DFT results

crystal & symmetry & system & theory & remark & result & experiment \\
\hline
Al2In2PAs3 & P-4m2, no. 115 & - & GW (G₀W₀@r²SCAN) & - & calculated minimum vertical band gap 1.768 eV & - \\
VScB4 & P6/mmm, no. 191 & - & DFT-PBEsol & without LO-TO splitting & maximum zone-center phonon frequency (no LO-TO splitting) 863 1/cm & - \\
YSi2TaS8 & I-4m2, no. 119 & - & DFT-PBEsol & doubtful & static εr 19.4 & - \\
rock-salt ScN & Fm-3m & - & DFT-PBEsol & - & bulk modulus B 214 GPa & bulk modulus 221 GPa (powder, synchrotron XRD in a diamond anvil cell to 53.9 GPa) \\
Ir4P4Te3S & R3, no. 146 & (0001)-plane biaxial strain: -1.5% & hybrid DFT (HSE06) & - & min. optical phonon freq. at Γ (imag. as negative) 116.8 1/cm & - \\
Al3GaP3As & Pmm2 & - & DFT-PBEsol & without LO-TO splitting & maximum zone-center phonon frequency (no LO-TO splitting) 440 1/cm & - \\
GaIr3Lu2 & R-3m, no. 166 & - & DFT-PBEsol & - & density of states within about 0.2 eV of the Fermi energy 0.573 states/eV per atom; isotropic shear modulus μ (Hill approximation) 76.96 GPa; Hill-averaged Young's modulus 203.4 GPa; C11 326.9 GPa; C12 115.8 GPa; C13 127.8 GPa & - \\
AlZr & Pnma, no. 62 & - & DFT (r2SCAN) & - & cell volume per atom 19.4 A^3/atom & - \\